Within PBEsol, Ir2Sb2SeS in P21 is found to have an energy of mixing ΔE_mix (reference states: IrSbSe and IrSbS, both in space group P213) of 11.79 meV atom⁻¹.
Within HSE06+D3(BJ), platinum-site titanium in 1T-PtS2 (1/9 substitution) is found to have a calculated maximum gap around the Fermi energy of 1.313 eV and a calculated highest occupied to lowest unoccupied eigenvalue gap of 1.313 eV. In the lab, undoped PtS2 (P-3m1) shows a band gap of 0.7 eV (powder, quoted from Hulliger).
Within r2SCAN, a neutral missing platinum atom (4-fold site) in tetragonal Sr2RhPt3Si4 in P-4m2, #115 (30-atom cell, chemical potentials of the pure elements) is found to have a formation energy E_f of 2.83 eV.
A neutral missing iodine atom in tetragonal Rb2NbBr4I2 in I4/mmm, #139 (cell size N_atoms = 36) was studied in rev-vdW-DF2 (remark: doubtful: a missing or small moment may come from starting with too little spin, or none), where its D(E) averaged from about 0.4 eV below to about 0.4 eV above EF equals 0.825 states/eV per atom.
the orthorhombic Fe3Ni4 (001) surface in Immm, #71 (slab thickness = 8.7 Å) was studied in LDA, where its work function equals 4.36 eV.
Neutral gallium on the arsenic site in monoclinic Ga2Al2AsSb3 in C2, #5 (cell size N_atoms = 32) was studied in r2SCAN+D4, where its calculated maximum gap around the Fermi energy equals 0.525 eV and its calculated highest occupied to lowest unoccupied eigenvalue gap equals 0.000 eV.
the tetragonal La5Ag4Sn (101) surface in P4/mmm, #123 (slab thickness = 14.6 Å) was studied in PBEsol, where its work function equals 3.37 eV.
Within PET-MAD-S 1.6 (machine-learned potential), a neutral missing aluminum atom in monoclinic Hf3Rh2NiInAl2 in Cm, #8 (27-atom cell, chemical potentials of the pure elements) is found to have a formation energy E_f of 2.94 eV.
monoclinic BeZnCd8S4Te6 in Pm, #6 was studied in r2SCAN, where its me* equals 0.12 m₀.
Within HSE06, the trigonal HfTaCN (11-20) surface in P3m1, #156 (slab thickness = 4.6 Å) is found to have a work function of 3.86 eV.
tetragonal VNi in P4/nmm, #129 was studied in PBEsol, where its D(E) averaged from about 0.2 eV below to about 0.2 eV above EF equals 0.860 states/eV per atom, its average electron speed at the Fermi level equals 2.821 10⁵ m/s, its VRH shear modulus G equals 67.16 GPa, its Young's modulus E in the Hill approximation equals 183.2 GPa, its elastic stiffness constant C11 equals 267.1 GPa and its elastic stiffness constant C12 equals 239.4 GPa.
the tetragonal AuGaSe2 (101) surface in P4_2/m, #84 (slab thickness = 8.8 Å) was studied in HSEsol, where its calculated Eg (direct) equals 3.036 eV.
Within LDA, Heusler ScNi2Ga is found to have a D(E) averaged from about 0.2 eV below to about 0.2 eV above EF of 0.600 states/eV per atom and an average electron speed at the Fermi level of 4.786 10⁵ m/s.
Indium-site zinc in CuAu-ordered CuInS2 in P-4m2, #115 (dopant: Zn, 25%) was studied in LDA, where its calculated maximum gap around the Fermi energy equals 0.250 eV and its calculated highest occupied to lowest unoccupied eigenvalue gap equals 0.000 eV. Experimentally, undoped CuInS2 (phase not stated) has a band gap of 1.45 eV (photocathode material).
Within HSE06, neutral interstitial hydrogen in trigonal BaPtBiO6 in P312, #149 (cell size N_atoms = 27) is found to have a D(E) averaged from about 0.4 eV below to about 0.4 eV above EF of 0.429 states/eV per atom.
Within PET-MAD-S 1.6 (machine-learned potential), Hf8Zr3TiN4 in C2/m is found to have a VRH shear modulus G of 66.54 GPa, a Young's modulus E in the Hill approximation of 170.8 GPa, a max. Γ phonon freq. (computed cell) of 554.4 cm⁻¹, an energy of mixing ΔE_mix (reference states: Hf2TiN and Hf2ZrN, both in space group Immm) of 15.64 meV atom⁻¹, an isotropic Poisson ratio (VRH) of 0.283 and a vL (polycrystal) of 4.494 km/s.
Germanium-site phosphorus (site 1 of 5) in triclinic SnSi6C2Ge5 in P1, #1 (1/10 substitution) was studied in r2SCAN+SOC (remark: doubtful: it includes the strain energy of another functional's geometry), where its substitution energy E_sub equals 0.05 eV.
The (100) surface of SrMnSi in P4/nmm (3.9 Å film) was studied in LDA, where its D(E) averaged from about 0.2 eV below to about 0.2 eV above EF equals 0.998 states/eV per atom, its DOS spin polarization near EF equals -9.16 % and its maximum local spin moment equals 2.425 μB.
Within SCAN+rVV10, bromine-site sulfur in rhombohedral CsTlBr2 in R-3m, #166 (1/14 substitution) is found to have a calculated maximum gap around the Fermi energy of 2.841 eV and a calculated highest occupied to lowest unoccupied eigenvalue gap of 0.000 eV.
Within r2SCAN, a neutral missing rhodium atom (14-fold site) in rhombohedral Rh3Ga4 in R-3m, #166 (cell size N_atoms = 28) is found to have a D(E) averaged from about 0.4 eV below to about 0.4 eV above EF of 0.422 states/eV per atom.
Within r2SCAN+D3(BJ), neutral interstitial hydrogen in rhombohedral Ba2TlNbO6 in R-3, #148 (30-atom cell, chemical potentials of the pure elements) is found to have a formation energy E_f of 0.98 eV.
A neutral missing aluminum atom in orthorhombic InAl2As3 in Cmc2_1, #36 (36-atom cell, chemical potentials of the pure elements) was studied in PBEsol (remark: doubtful), where its formation energy E_f equals 3.85 eV.
Within r2SCAN+D3(BJ)-ATM, niobium-site titanium in hexagonal LiNbTe2 in P6_3/mmc, #194 (1/8 substitution) (remark: doubtful) is found to have a total spin moment ms of the cell of 0.218 μB and a maximum local spin moment of 0.118 μB.
The (010) surface of SrPtIn in Pnma (4.5 Å film) was studied in PBEsol (remark: doubtful), where its D(E) averaged from about 0.2 eV below to about 0.2 eV above EF equals 0.372 states/eV per atom.
orthorhombic LiTiNO in Pmmn, #59 was studied in PBEsol, where its lattice parameter a equals 2.947 angstrom, its cell length b equals 4.047 angstrom and its lattice parameter c equals 6.010 angstrom.
Within EAM (force field), rhombohedral Au6Cu7 in R-3m, #166 is found to have a V/N of 13.8 Å³ per atom.
Sb substituting for Zn in ZnWO4 in P2/c (1 in 4) was studied in r2SCAN, where its lattice parameter a equals 4.792 angstrom, its cell length b equals 5.704 angstrom, its lattice parameter c equals 5.045 angstrom, its ⟨d⟩ from the doped site to its 6 NNs equals 2.213 angstrom and its atomic volume change ΔΩ/Ω0 equals 4.806 %.
The (110) surface of Hf3SiN in Cmcm (6.4 Å film) was studied in r2SCAN, where its D(E) averaged from about 0.2 eV below to about 0.2 eV above EF equals 0.669 states/eV per atom.
The (0001) surface of Au3In3Sb in R-3 (11.2 Å film) was studied in r2SCAN, where its surface energy σ equals 0.46 J m-2.
Within PBEsol, a neutral missing platinum atom (next to 4 Pt, 4 Ta and 4 Zn) in tetragonal TaPt4Zn3 in P4/mmm, #123 (32-atom cell, chemical potentials of the pure elements) is found to have a formation energy E_f of 2.72 eV.
Within PBEsol, oxygen-site phosphorus (site 2 of 4) in monoclinic MgZrTa2O8 in P2, #3 (1/16 substitution) is found to have a total spin moment ms of the cell of 1 μB.
The (100) surface of AgCu7 in I4/mmm (3.7 Å film) was studied in HSE06, where its work function equals 4.41 eV.